Computed values

wurtzite indium nitride by GGA-PBEsol -> bulk modulus 136 GPa [expt.: bulk modulus 125.5 GPa (wurtzite, X-ray diffraction)]
cubic calcium titanate (Pm-3m) by GGA-PBEsol -> bulk modulus 189 GPa [expt.: CaTiO3 (perovskite, Pnma): bulk modulus 177 GPa (adiabatic)]
Fe2Pt3AuNi2 (Pmm2) by EAM (force field) -> bulk modulus 196 GPa
antifluorite magnesium germanide, lattice fixed to that of Mg₂Si by LDA -> bulk modulus 59 GPa [expt.: unstrained Mg2Ge (Fm-3m): bulk modulus 54.6 GPa (Voigt average from measured stiffnesses)]
wurtzite beryllium telluride by GGA-PBEsol -> bulk modulus 60 GPa [expt.: BeTe (F-43m): bulk modulus 66.8 GPa]
rock-salt lanthanum monosulfide by LDA -> bulk modulus 96 GPa [expt.: bulk modulus 89 GPa (powder, synchrotron X-ray diffraction in a diamond anvil cell)]
YSc3AlN5 (Cm) by PET-OMat-S (machine-learned potential) -> bulk modulus 183 GPa
Zr₆CoZn (Pm-3) by SevenNet-0 (machine-learned potential) -> bulk modulus 87 GPa
Cd₂WC₂ (Imm2) by MACE-MPA-0 (machine-learned potential) (remark: doubtful: it relaxed to a cell whose proportions differ from the given one's by over 8%) -> bulk modulus 50 GPa
Mg4N (Pm-3m) by PET-OMat-S (machine-learned potential) -> bulk modulus 59 GPa
CrTi₂N₃ (P-3m1) by MACE-MPA-0 (machine-learned potential) -> bulk modulus 244 GPa
Sr₂TiNbO₆ (P4/mmm) by LDA -> bulk modulus 201 GPa
Co₄FePt₃ (I4/mmm) by EAM (force field) -> bulk modulus 206 GPa
tantalum arsenide (P6₃/mmc) by GGA-PBE -> bulk modulus 171 GPa
face-centered cubic gold by GGA-PBE -> bulk modulus 146 GPa [expt.: bulk modulus 180 GPa (fcc)]
Fe₂PdNi₉ (Cmmm) by MACE-MPA-0 (machine-learned potential) -> bulk modulus 202 GPa